DFT results

When CaBiO2Br in Cmcm is calculated with DFT-r2SCAN, the volume per atom is 20 Å3/atom.
We ran DFT-r2SCAN on Ti2Ni2In in P4/mbm and found that its volume per atom is 15 Å3/atom.
When Ni7Sb2As6 in P-3m1 is calculated with DFT-r2SCAN, the volume per atom is 16 Å3/atom.
When Co2Al5 (P63/mmc) is measured, the volume is 13.67 Å³/atom (diffraction). When the Co-Al compound Co2Al5 in P63/mmc is calculated with DFT-r2SCAN, the volume per atom is 13 Å3/atom.
We ran DFT-r2SCAN on the strontium mercury iodide SrHgI in R-3m and found that its volume per atom is 39 Å3/atom.
When the terbium scandium nickel antimonide TbScNi2Sb2 in P-4m2 is calculated with DFT-r2SCAN, the volume per atom is 20 Å3/atom.
When the lanthanum palladium silicide LaPdSi2 in Cmcm is calculated with DFT-PBE, the volume per atom is 20 Å3/atom.
In the lab, GaTe (C2/m) shows a volume of 29.94 Å³/atom (diffraction). We ran r2SCAN+rVV10 on α-GaTe and found that its volume per atom is 30 Å3/atom.
Experimentally, LiH2BrO (Cmcm) has a volume of 12.80 Å³/atom (diffraction). When LiBr·H2O in Amm2 is calculated with DFT-r2SCAN, the volume per atom is 15 Å3/atom.
When ZnBeTe2 in Pmn21 is calculated with DFT-HSE06, the volume per atom is 25 Å3/atom.
When CuBS2 in I-42d is calculated with DFT-r2SCAN, the volume per atom is 14 Å3/atom.
When LiMgPd in Cmmm (no spin) is calculated with DFT-r2SCAN, the volume per atom is 16 Å3/atom.
We ran DFT-r2SCAN on the Ni-Sn-Bi compound Ni9Sn2Bi2 in I4mm and found that its volume per atom is 15 Å3/atom.
When Sb3O4Cl in P4/mmm is calculated with DFT-r2SCAN, the volume per atom is 16 Å3/atom.
We ran DFT-PBEsol on the Lu-Pd-Ag compound LuPdAg2 in P4/mmm and found that its volume per atom is 18 Å3/atom.
When TiSi2N4 in P-3m1 is calculated with r2SCAN+rVV10, the volume per atom is 10 Å3/atom.
When YZnAsO in P4/nmm is calculated with r2SCAN+rVV10, the volume per atom is 17 Å3/atom.
We ran DFT-r2SCAN on the lithium hafnium oxide Li2HfO3 in C2/m and found that its volume per atom is 10 Å3/atom.
When the lithium technetium oxide Li3TcO5 in Pc is calculated with r2SCAN+rVV10, the volume per atom is 10 Å3/atom.
Experimentally, HoPd2Si2 (I4/mmm) has a volume of 17.34 Å³/atom (diffraction). We ran DFT-r2SCAN on the holmium palladium silicide HoPd2Si2 in I4/mmm and found that its volume per atom is 17 Å3/atom.
We ran DFT-r2SCAN on Hg2PCl2 in P21/c and found that its volume per atom is 24 Å3/atom.
Measurements on BaSiN2 (Cmce) find a volume of 15.09 Å³/atom (150 K, diffraction). When BaSiN2 in Cmce is calculated with r2SCAN+rVV10, the volume per atom is 15 Å3/atom.
We ran r2SCAN+rVV10 on the calcium ruthenium silicide CaRu2Si2 in I4/mmm and found that its volume per atom is 17 Å3/atom.
When 1T-Lu2CCl2 is calculated with r2SCAN+rVV10, the volume per atom is 20 Å3/atom.
We ran vdW-DF-cx on Hf2IBr6 in P-1 and found that its volume per atom is 32 Å3/atom.
Measurements on BaNiO2 (Cmcm) find a volume of 15.58 Å³/atom (diffraction). We ran r2SCAN+U on the barium nickel oxide BaNiO2 in Cmcm and found that its volume per atom is 16 Å3/atom.
We ran DFT-r2SCAN on the aluminum boride AlB in P-3m1 and found that its volume per atom is 11 Å3/atom.
When the tungsten molybdenum zinc carbide WMoZn2C in P3m1 is calculated with DFT-r2SCAN, the volume per atom is 13 Å3/atom.
When Li2Cu2SiS4 in Pnma is calculated with r2SCAN+rVV10, the volume per atom is 17 Å3/atom.
We ran r2SCAN+U on the strontium manganese iron oxide Sr2MnFeO6 in P63/mmc and found that its volume per atom is 12 Å3/atom.
We ran DFT-r2SCAN on TaMoAs2S4 in P2/m and found that its volume per atom is 21 Å3/atom.
When the cerium cobalt germanide CeCo2Ge2 in I4/mmm is calculated with DFT-r2SCAN, the volume per atom is 17 Å3/atom.